First-principles data

According to GGA-PBE, wurtzite GaP (P63mc) has a shear modulus (VRH average) of 50.75 GPa, an E_Hill of 124.7 GPa, a stiffness matrix element C11 of 150.7 GPa, a stiffness matrix element C12 of 46.65 GPa and a stiffness matrix element C13 of 29.74 GPa. As measured, GaP (F-43m) has a shear modulus of 56.5 GPa and a Young's modulus of 139 GPa (polycrystal, 298 K).
According to r²SCAN+rVV10, MoSnS3Se (P3m1) (remark: doubtful) has a mean density of states in a window of roughly ±0.2 eV centred on EF of 0.202 states/eV per atom.
According to GGA-PBE, CoNi3Si8 (Pm-3m) has a mean atomic volume of 13.1 Å³/atom.
At the PBE0 level, tetragonal PbSrHf2O6 (I-42m) shows a calculated smallest direct gap of 5.380 eV.
According to HSE06@PBE, SrGa2As2 (P21/c) (-1% biaxial strain in the (001) plane) has a calculated band gap Eg of 1.52 eV.
At the PET-OMat-S (machine-learned potential) level, Sr2ZnOsO6 (P4/mmm) shows a mean atomic volume of 13.1 Å³/atom.
At the PBE+U level, Gd2HfRh5B2 (P4/mbm) shows a maximum site-projected spin moment of 6.890 Bohr magnetons.
At the SevenNet-0 (machine-learned potential) level, monoclinic ordered MgSe0.75Te0.25 (Cm) shows a shear modulus (VRH average) of 15.32 GPa and an E_Hill of 40.82 GPa.
According to GGA-PBE, rhombohedral ordered ZnSe0.5Te0.5 (R3m) has a volumetric mass density of 5.284 g/cm^3, an avg. NN distance rNN of 2.533 Å, a unit-cell edge length a of 4.218 Å, a c of 20.64 Å and a ⟨dNN⟩ (Zn site, 4-fold coordination) of 2.584 Å.
According to DFT-LDA, monoclinic Sb2AlP3 (Cc) (same cell size and shape as In2AlP3) has a mean density of states in a window of roughly ±0.4 eV centred on EF of 0.339 states/eV per atom.
According to GGA-PBEsol, hexagonal close-packed lanthanum has a mean atomic volume of 34.5 Å³/atom. In the lab, La (Fm-3m) shows a volume of 37.03 Å³/atom (diffraction).
According to PET-OMAD-S (machine-learned potential), KLaTi2O6 (Amm2) (+1% biaxial strain in the (001) plane) has a mean atomic volume of 12.2 Å³/atom.
According to optB88-vdW, trigonal MoReS2Se2 (P3m1) has a formation energy per atom of -0.55 eV/atom.
According to RPBE, trigonal ordered W0.5Mo0.5SeTe (P3m1) (-1.5% uniaxial deformation along [11-20]) has a calculated smallest direct gap of 1.165 eV.
At the GGA-PBE level, TaW2Co8Ni (Pmm2) shows a mean density of states in a window of roughly ±0.4 eV centred on EF of 0.725 states/eV per atom, a DOS spin polarization near EF of -20.48 % and a maximum site-projected spin moment of 0.401 Bohr magnetons.
According to r²SCAN+D4, monoclinic InAl2AsP2 (Cm) has a hole effective mass (harmonic mean over directions) of 0.293 m₀.
At the PET-OMat-S (machine-learned potential) level, anatase titanium dioxide ((110)-plane biaxial strain: -1%) shows a lowest Γ-point phonon frequency excluding acoustic modes (imaginary reported as negative) of 100.2 cm⁻¹.
According to GGA-PBEsol, trigonal tin nitride (P31c) has a bulk elastic modulus of 118 GPa. In experiments on Sn3N4 (Fd-3m), the bulk modulus is 158 GPa (powder, high-pressure X-ray diffraction in argon).
At the PW91 level, In2AsSb (P-4m2) (on the lattice of In2PSb) shows a calculated band gap Eg of 0.00 eV. Experimentally, InAs0.50Sb0.50 (alloy, zinc blende, F-43m) has a band gap of 0.11 eV (film, 5 K, magneto-infrared transmission).
According to GGA-PBEsol, CaHf2W2S6 (P4/mmm) (at 15 GPa) has a dilatation ΔV/V of -11.20 %.
At the GGA-PBE level, MgZn2O3 (Cm) (+0.8% uniaxial strain along [100]) (remark: doubtful: the differences between the cells may be largely numerical noise or rounding) shows a hole effective mass (harmonic mean over directions) of 0.747 m₀.
At the r²SCAN level, tetragonal LiCdH2 (P4/mmm) (P = 10 GPa) shows a mean density of states in a window of roughly ±0.2 eV centred on EF of 0.143 states/eV per atom.
At the GGA-PBEsol level, rhombohedral B2NAs (R3m) (same cell size and shape as B2NP) shows an avg. NN distance rNN of 1.661 Å and a ⟨dNN⟩ (As site, 4-fold coordination) of 1.910 Å.
According to PET-OMat-S (machine-learned potential), MnFe2CoPt2 (P2/m) has a shear modulus (VRH average) of 59.01 GPa and an E_Hill of 160.3 GPa.
At the MACE-MPA-0 (machine-learned potential) level, tetragonal YMnBi2 (I4/mmm) ((100)-plane biaxial strain: +4.5%) shows a strain-induced change in total energy of 22.83 meV/atom and a mean in-plane stress σ∥ (positive = tensile) of 2.950 GPa.
At the PET-OMat-S (machine-learned potential) level, tetragonal Mg2PbSbBr3 (P4/mmm) shows a bulk elastic modulus of 31 GPa.
According to GGA-PBE, a nanosheet of CuAlI4 (biaxial in-plane strain ε = +0.5%) has an electron effective mass of 0.64 m₀.
According to GGA-PBEsol, HfZrN2F2 (P-4m2) has a formation energy per atom of -2.45 eV/atom.
At the SevenNet-l3i5 (machine-learned potential) level, KLiTa2O6 (R32) shows a lowest Γ-point phonon frequency excluding acoustic modes (imaginary reported as negative) of -152.2 cm⁻¹.
At the revPBE+D3(BJ) level, CrB-type calcium monosilicide shows a mean density of states in a window of roughly ±0.2 eV centred on EF of 0.440 states/eV per atom.
According to PET-OMat-S (machine-learned potential), calcite-type manganese carbonate ((0001)-plane biaxial strain: -3%) has a mean atomic volume of 10.5 Å³/atom. In experiments on unstrained MnCO3 (R-3c), the volume is 10.28 Å³/atom (diffraction).
At the GGA-PBEsol level, monoclinic ordered ZrGe0.5Si1.5 (C2) shows a ⟨dNN⟩ (Zr site, 10-fold coordination) of 2.834 Å.